Computed values

Calculations on stannite Cu2CdSnS4 [I-42m] (+0.5% uniaxial strain along [110]) with GGA-PBEsol yield a volume per atom of 20.8 A^3/atom.
Calculations on Co2Pd7 [P-31m] with EAM (force field) yield a C44 of 52.21 GPa, a Voigt-Reuss-Hill Poisson ratio ν_VRH of 0.366, a longitudinal wave speed c_L in a polycrystal of 4.987 km s⁻¹, an isotropic aggregate V_S of 2.291 km s⁻¹ and a Debye temperature (elastic) of 318.5 K.
Calculations on LuAu₂ [No. 191] ([0001] axis strained uniaxially by +2.4%) with PET-OMat-S (machine-learned potential) (remark: without LO-TO splitting) yield a highest optical phonon frequency at Γ of 153 cm⁻¹.
Calculations on RhAgNiAl₅ [No. 156] (under an applied pressure of 4 GPa) with r²SCAN yield a ΔV/V of -2.843 %.
With GGA-PBEsol, we obtain for Ru₂Co₂Cu [No. 107] (remark: without LO-TO splitting) a highest optical phonon frequency at Γ of 288 cm⁻¹.
Calculations on La₂CoAlO₆ [No. 148] with GGA-PBEsol yield an E_f of -2.86 eV/atom.
Calculations on 3R-TaS₂ (-0.5% biaxial strain parallel to (0001)) with r²SCAN+D3(BJ) yield a calculated E_g of 0.00 eV.
Calculations on Co₂Pt₂PdNi [No. 99] (+0.75% biaxial strain parallel to (001)) with DFT-LDA yield a total magnetic moment per atom of 0.90 μ_B/atom.
Calculations on Sc₄Bi₃S [No. 65] with r²SCAN yield a volume per atom of 24.8 A^3/atom.
Calculations on Pt₄NiGa [No. 65] (spin-paired calculation) with TM yield a DOS within ~0.4 eV of E_F of 0.870 states/eV per atom.
With DFT-LDA, we obtain for WPd₆Ga [No. 123] (ε_biax = +2% in the (100) plane, all other strains zero) a DOS within ~0.2 eV of E_F of 0.753 states/eV per atom.
With mBJ, we obtain for BaBi₂HfO₆ [No. 146] a calculated minimum vertical band gap of 3.951 eV.
Calculations on Ni3Pt4Cu [P4/mmm] (+3% uniaxial strain along [001]) with GAM yield a volume per atom of 13.8 A^3/atom.
With HSE12, we obtain for FeCo₄Ni₈ [No. 12] (under an applied pressure of 6 GPa) a DOS within ~0.4 eV of E_F of 0.284 states/eV per atom, a spin polarisation near the Fermi level of -32.94 % and a maximum atom-resolved spin moment of 3.365 μB.
With GGA-PBEsol, we obtain for NbIrCoAl [No. 131] a reflectance at 589 nm of 52.36 %, a refractive index at 589 nm of 4.512, a k at 589 nm of 2.739, a refractive index at 193 nm of 1.700 and a k at 193 nm of 2.292.
With SG4, we obtain for HfZr₂S₂Te₄ [No. 8] (ε_biax = +2.4% in the (001) plane, all other strains zero) a DOS within ~0.2 eV of E_F of 0.174 states/eV per atom.
Calculations on C₄H₉NO₂Se [No. 2] ([010] axis strained uniaxially by -1%) with DD-r²SCANH yield a calculated minimum vertical band gap of 6.967 eV.
With GGA-PBEsol, we obtain for CoNiGe2Si2 [R3m] (at 5 GPa) a volume per atom of 13.3 A^3/atom.
With HSE12s, we obtain for Yb₄SiSe₃ [No. 13] a calculated E_g of 0.00 eV.
Calculations on Fe₂Co₂Si [No. 166] with r²SCAN yield a longitudinal wave speed c_L in a polycrystal of 6.685 km s⁻¹, an isotropic aggregate V_S of 3.719 km s⁻¹ and a Debye temperature (elastic) of 553.7 K.
With SOGGA, we obtain for Ni₂Mo₃O₈ [No. 186] ([0001] axis strained uniaxially by +2%) (remark: doubtful: a label or description may not fit the structure that was computed) a calculated E_g of 0.00 eV. In experiments on unstrained Ni2Mo3O8 (polar hexagonal A2Mo3O8 (kamiokite type), P63mc), the band gap is 1.7 eV (single crystal, optical transmittance).
With HSE03, we obtain for Y₄CNS₂ [No. 10] (ε_biax = +1.6% in the (001) plane, all other strains zero) a DOS within ~0.2 eV of E_F of 0.207 states/eV per atom, an energy relative to the unstrained structure of 8.164 meV/atom and an average in-plane stress (tensile positive) of 4.379 GPa.
Calculations on In3Al4AsP6 [R3m] with GGA-PBEsol yield a m_h* (harmonic average over directions) of 0.228 mₑ.
With r²SCAN, we obtain for Nb₂Mo₅ [No. 12] an E_f of -0.10 eV/atom.
Calculations on IrCo₃Ni₃ [No. 160] with SevenNet-0 (machine-learned potential) yield a min. optical phonon freq. at Γ (imag. as negative) of 47.50 cm⁻¹.
With DFT-LDA, we obtain for ZnGa2O4 [Cmcm] a calculated E_g of 1.82 eV.
With r²SCAN+rVV10, we obtain for MnS₆F₂ [No. 12] an E_f of -0.87 eV/atom.
Calculations on Ag2IrBr6 [R-3] with BEEF-vdW yield a volume per atom of 29.9 A^3/atom.
With HSE, we obtain for Rb₂InBiBr₆ [No. 225] a calculated E_g of 1.26 eV.
Calculations on TaWIr₆ [No. 187] (-1% biaxial strain parallel to (0001)) with r²SCAN yield a volume per atom of 14.5 A^3/atom.
Calculations on Ba₅As₂OSe [No. 123] with SevenNet-0 (machine-learned potential) yield a C44 of 12.39 GPa, a Voigt-Reuss-Hill Poisson ratio ν_VRH of 0.276, a longitudinal wave speed c_L in a polycrystal of 3.075 km s⁻¹, an isotropic aggregate V_S of 1.711 km s⁻¹ and a Debye temperature (elastic) of 172.0 K.
Calculations on Rh₃AgCu₂Al₂ [No. 47] with MACE-MPA-0 (machine-learned potential) yield a bulk modulus B of 168 GPa.